{"compound": "MgSnO₂", "space_group": "P4mm", "method": "PBE+D3(BJ)", "ρ [g cm⁻³]": 4.252, "mean NN distance [angstrom]": 2.055, "unit-cell parameter a [angstrom]": 3.865, "lattice parameter c [angstrom]": 4.576, "⟨dNN⟩ (Mg site, 4-fold coordination) [angstrom]": 2.001}
{"compound": "AgInTe₂", "space_group": "R3m", "method": "PBEsol", "density of states within about 0.2 eV of the Fermi energy [states/eV per atom]": 0.204, "⟨vF⟩ [10⁵ m/s]": 3.317}
{"compound": "NbO₂", "space_group": "Fm3̄m", "method": "r²SCAN", "atomic volume [Å³/atom]": 10, "experimental value": "NbO2 (I41/a): volume = 11.71 Å³/atom (diffraction)"}
{"compound": "Ta₃NbC₂", "space_group": "Cm", "method": "r²SCAN", "ρ [g cm⁻³]": 13.13, "mean NN distance [angstrom]": 2.191}
{"compound": "Co₂GaAl", "space_group": "P4/mmm", "system": "+2% biaxial strain in the (110) plane", "method": "LAK", "atomic volume [Å³/atom]": 12}
{"compound": "PbCdTe₂", "space_group": "C2/m", "system": "-1.5% biaxial strain in the (001) plane, other dimensions held", "method": "PBE", "strain energy [meV/atom]": 5.016, "average in-plane stress (tensile positive) [GPa]": -1.656}
{"compound": "Lu", "space_group": "P6₃/mmc", "method": "PBEsol", "ρ [g cm⁻³]": 10.56, "mean NN distance [angstrom]": 3.332, "unit-cell parameter a [angstrom]": 3.447, "lattice parameter c [angstrom]": 5.345, "⟨dNN⟩ (Lu site, 12-fold coordination) [angstrom]": 3.390, "experimental value": "density = 9.74 g/cm³ (hcp), a = 3.5, c = 5.56 Å (hcp, 298 K)"}
{"compound": "KNaVNbO6", "space_group": "Pmmm", "system": "on the lattice of KNaTaNbO6", "method": "PBE", "remark": "without LO-TO splitting", "highest phonon wavenumber at q = 0 (without LO–TO splitting) [cm-1]": 695}
{"compound": "InGaNSb", "space_group": "P3m1", "method": "SevenNet-0 (machine-learned potential)", "remark": "doubtful: it relaxed to a cell whose proportions differ from the given one's by over 8%", "lowest optical-branch frequency at the BZ center (negative for an imaginary mode) [cm-1]": 32.25}
{"compound": "B3 LiCl", "method": "r2SCAN+D3(BJ)", "E_form [eV per atom]": -2.1, "experimental value": "LiCl (cubic, Fm-3m): formation enthalpy = -408 kJ/mol"}
{"compound": "Li₂MnO₂F", "space_group": "Cc", "system": "-2% biaxial strain in the (001) plane", "method": "PBEsol", "maximum spin magnetic moment on a single atom [μB]": 3.595, "strain energy [meV/atom]": 5.625, "average in-plane stress (tensile positive) [GPa]": -4.734}
{"compound": "CdZnSeTe", "space_group": "P3m1", "system": "+2.25% biaxial strain in the (11-20) plane, other dimensions held", "method": "PBE", "calculated electronic band gap [eV]": 0.4}
{"compound": "CoCdO₂", "space_group": "R3̄m", "system": "on the lattice of CoNiO2", "method": "PBE+U", "magnetization M [μ_B/atom]": 0.8}
{"compound": "InCuGa2O4", "space_group": "P-6m2", "system": "+1.12% shear strain between [0001] and [11-20]", "method": "PBE+U", "strain energy [meV/atom]": 0.131, "σ_shear [GPa]": 0.288}
{"compound": "Hf₃ZrO₈", "space_group": "Pmm2", "system": "+0.5% uniaxial strain along [001]", "method": "LDA", "remark": "doubtful", "hole conductivity effective mass (directional harmonic mean) [m_e]": 1.191}
{"compound": "HfZrSe₃Te", "system": "free-standing 2D crystal", "method": "PBEsol", "remark": "doubtful", "density of states within about 0.2 eV of the Fermi energy [states/eV per atom]": 0.143}
{"compound": "Fe₂PtNi", "space_group": "Pmmm", "method": "PBEsol", "unit-cell parameter a [angstrom]": 2.610, "length of lattice vector b [angstrom]": 3.613, "lattice parameter c [angstrom]": 5.154, "ρ [g cm⁻³]": 12.49, "mean NN distance [angstrom]": 2.483}
{"compound": "Ag₄PdCoSn₂", "space_group": "Pm", "method": "PW91", "density of states within about 0.2 eV of the Fermi energy [states/eV per atom]": 0.568, "degree of spin polarisation around EF [%]": -30.77, "maximum spin magnetic moment on a single atom [μB]": 1.134}
{"compound": "Li6TeO6", "space_group": "R-3", "system": "+3.6% biaxial strain in the (0001) plane", "method": "GLLB-SC", "remark": "doubtful", "hole conductivity effective mass (directional harmonic mean) [m_e]": 8.140}
{"compound": "TiMoCo₆", "space_group": "P6̄m2", "method": "MACE-MPA-0 (machine-learned potential)", "elastic stiffness constant C44 [GPa]": 69.71, "ν_VRH": 0.301, "longitudinal wave speed cL in a polycrystal [km s⁻¹]": 5.980, "transverse sound velocity vt of the polycrystalline aggregate [km s⁻¹]": 3.190, "Debye temperature from elastic wave velocities [K]": 468.0}
{"compound": "Ca2Cr2O5", "space_group": "Pbam", "system": "-2% biaxial strain in the (001) plane", "method": "HSE06", "remark": "not the ground state", "magnetization M [μ_B/atom]": 0.7}
{"compound": "Sr₂TiMnO₆", "space_group": "P4/mmm", "system": "at 12 GPa", "method": "r²SCAN", "remark": "not the ground state", "magnetization M [μ_B/atom]": 0.3}
{"compound": "delta-WN", "system": "-1.5% biaxial strain in the (11-20) plane, other dimensions held", "method": "PBE", "lowest optical-branch frequency at the BZ center (negative for an imaginary mode) [cm-1]": 493.7}
{"compound": "AuPdCo₂Ge₄", "space_group": "Pm", "method": "r²SCAN", "remark": "doubtful: it includes the strain energy of another functional's geometry", "E_form [eV per atom]": -0.1}